Simulation summary

| compound | space group | system | lab value | method | remark | result |
|---|---|---|---|---|---|---|
| Au4CuIn | Cmmm, no. 65 | - | - | HSE12s | - | V/N 17 A^3/atom |
| W3Sn | Pm-3n, no. 223 | - | - | PET-OMAD-S (machine-learned potential) | - | formation energy 0.3 eV/atom |
| CsGdSe2 | R-3m, no. 166 | - | - | TASK | - | net magnetic moment μ 1.8 μB/atom |
| Cd2OTe | I-42d, no. 122 | - | - | r2SCAN | - | median optical excitation energy 3.421 eV |
| wurtzite cadmium telluride | P63mc, no. 186 | - | CdTe (P63mc): band gap 1.47 eV (film, UV-Vis absorption) | r2SCAN | - | calculated bandgap energy 1.2 eV |
| TiNbPt2Si2 | P21/c, no. 14 | superlattice period 2 + 2 | - | PBEsol | - | V/N 15 A^3/atom |
| Ca4Zn2Al | R-3m, no. 166 | - | - | PET-OMat-S (machine-learned potential) | - | B0 25 GPa |
| Sn3Se | Pmm2, no. 25 | - | - | LDA | - | calculated bandgap energy 0.0 eV |
| Ti2FeRh | Fm-3m, no. 225 | - | - | LDA | doubtful: it includes the strain energy of another functional's geometry | formation energy -0.6 eV/atom |
| hcp aluminum | P63/mmc, no. 194 | - | Al (Fm-3m): shear modulus 27 GPa (291 K); Al (fcc, Fm-3m): Young's modulus 70 GPa | PBEsol | - | N(E) within ~0.4 eV of EF 0.424 states/eV per atom; G_Hill 23.23 GPa; VRH Young's modulus 63.48 GPa; c11 121.5 GPa; c12 61.45 GPa; c13 55.78 GPa |
| PtAuAl | Cmmm | 1 + 1 superlattice | - | PBEsol | - | B0 178 GPa |
| TiCoNiAl2 | Pm, no. 6 | superlattice period 1 + 1 | - | r2SCAN | doubtful: it includes the strain energy of another functional's geometry | formation energy -0.2 eV/atom |
| cubic BZO | Pm-3m, no. 221 | - | volume 14.73 Å³/atom (diffraction) | SCAN+rVV10 | - | V/N 15 A^3/atom |
| TaNbN2 | Pmma | 3 + 3 superlattice | - | r2SCAN | - | crystallographic density Dx 11.79 g/cc; average nearest-neighbor distance 2.199 Å; length of lattice vector a 5.607 Å; cell parameter along the b axis 8.878 Å; c lattice constant 5.125 Å; Nb–neighbour distance averaged over the 6 closest atoms 2.217 Å |
| Sr2AgHgBi2 | P3m1, no. 156 | superlattice period 1 + 1 | - | PET-MAD-S 1.6 (machine-learned potential) | - | ΘD (elastic) 151.4 K |
| Sc4Ag2MgCu | Amm2 | 1 + 1 superlattice | - | r2SCAN | - | N(E) within ~0.4 eV of EF 0.789 states/eV per atom |
| Nb3Zn | Pm-3n, no. 223 | - | - | r2SCAN | - | N(E) within ~0.4 eV of EF 1.205 states/eV per atom |
| 6R-tantalum(IV) sulfide | - | - | a = 3.335, c = 35.85 Å (6R); TaS2 (2s, P63/mmc): density 6.93 g/cm³ (x-ray) | r2SCAN+D3(BJ) | - | length of lattice vector a 3.340 Å; c lattice constant 35.83 Å; crystallographic density Dx 7.052 g/cc; average nearest-neighbor distance 2.464 Å; Ta–neighbour distance averaged over the 6 closest atoms 2.464 Å |
| TiVN2 | R-3m, no. 166 | superlattice period 2 + 2 | - | PET-OMat-S (machine-learned potential) | - | V/N 9 A^3/atom |
| HfZrTi2Ir2 | Imm2, no. 44 | superlattice period 1 + 1 | - | r2SCAN | - | crystallographic density Dx 11.97 g/cc; average nearest-neighbor distance 2.720 Å; length of lattice vector a 5.346 Å; cell parameter along the b axis 5.490 Å; c lattice constant 7.090 Å; Zr–neighbour distance averaged over the 16 closest atoms 3.134 Å |
| ErIrGe3 | I4mm | - | - | PBEsol | - | net magnetic moment μ 0.5 μB/atom |
| HfTiTe4 | C2/m, no. 12 | - | - | SCAN | doubtful: it includes the strain energy of another functional's geometry | formation energy -0.8 eV/atom |
| Y2InGaC2O2 | P3m1, no. 156 | superlattice period 2 + 2 | - | PBEsol | - | V/N 14 A^3/atom |
| LiBC | P63/mmc | - | - | WC | - | V/N 8 A^3/atom |